DFT results

We ran r2SCAN+D3(BJ) on the (100) face of TiVO₄ [I4₁md] (film thickness 9.7 Å) (remark: doubtful: it includes the strain energy of another functional's geometry) and found that its specific surface energy is 0.84 J/m2. When zinc at the gold position (Zn_Au) in RbKAuP [P2₁/m] (substituted fraction x = 1/8) is calculated with r2SCAN, the calculated largest E_g near the Fermi energy is 1.036 eV and the calculated E_gap (HOMO-LUMO) is 0.000 eV. We ran SOGGA on the neutral strontium self-interstitial (Srᵢ) in Li₂SrSe₂ [P3̄m1] (30-atom simulation cell) (remark: doubtful) and found that its net spin magnetisation per cell is 0.253 μB and its largest atomic spin magnetic moment is 0.019 μB. When FePd₂Au [P4/mmm] is calculated with HSE06, the electronic DOS in a window of about ±0.2 eV centered on the Fermi energy is 0.350 states/eV per atom and the spin polarization near E_F is -37.25 %. We ran LDA on Sr₂Bi₃ [Immm] (remark: doubtful: it includes the strain energy of another functional's geometry) and found that its formation enthalpy is -0.77 eV atom⁻¹. When Y₂CuCo₃Ge₄ [P4̄m2] is calculated with r2SCAN, the electronic DOS in a window of about ±0.4 eV centered on the Fermi energy is 0.613 states/eV per atom, the spin polarization near E_F is -6.00 % and the largest atomic spin magnetic moment is 1.482 μB. We ran PBEsol on the (100) face of In₂Ga₂S₃Se₃ [C2] (film thickness 14.3 Å) and found that its ionisation energy is 5.80 eV. We ran LDA on Tl₂InTiCl₆ [R3̄] and found that its electronic DOS in a window of about ±0.4 eV centered on the Fermi energy is 0.432 states/eV per atom, its spin polarization near E_F is 85.36 % and its largest atomic spin magnetic moment is 0.823 μB. We ran LDA on a neutral missing nickel atom (v_Ni) in NiSe (nickel selenide) [P3̄m1] (nickel-rich, 36 atoms/cell) (remark: doubtful: it includes the strain energy of another functional's geometry) and found that its formation enthalpy is 0.98 eV. When a neutral In vacancy (site 2 of 2) in Sc5In2GaN8 [Cm] (32-atom cell) is calculated with HSE06, the calculated largest E_g near the Fermi energy is 1.771 eV, the calculated E_gap (HOMO-LUMO) is 0.000 eV and the largest atomic spin magnetic moment is 0.357 μB. When W substituting for Sc in zircon-type ScVO4 [I41/amd] (1 in 6) is calculated with r2SCANh, the calculated largest E_g near the Fermi energy is 2.346 eV, the calculated E_gap (HOMO-LUMO) is 0.969 eV, the net spin magnetisation per cell is 3 μB and the largest atomic spin magnetic moment is 0.933 μB. In experiments on undoped ScVO4 (I41/amd), the optical gap is 3.49 eV (77 K, lowest band of the luminescence excitation spectrum). We ran LDA on the (100) face of Sr₂IrNiO₆ [I4/m] (film thickness 8.2 Å) and found that its net magnetization is 0.29 Bohr magnetons per atom. When the (010) face of CsTlCu₂Cl₄ [I222] (film thickness 4.0 Å) is calculated with r2SCAN, the ionisation energy is 5.54 eV. When the (11-20) surface of NiAgF2 [R-3m] (8.7 Å film) is calculated with HSE06, the workfunction is 3.38 eV. When a neutral titanium-on-nickel antisite (Ti_Ni) in TiNiGe [P4/nmm] (24-atom simulation cell) is calculated with HSE06, the electronic DOS in a window of about ±0.4 eV centered on the Fermi energy is 0.410 states/eV per atom. When rhodium at the cobalt position (Rh_Co) in ScHfRuCo [F4̄3m] (substituted fraction x = 1/8) is calculated with SevenNet-l3i5 (machine-learned potential), the energy of substitution is -1.20 eV.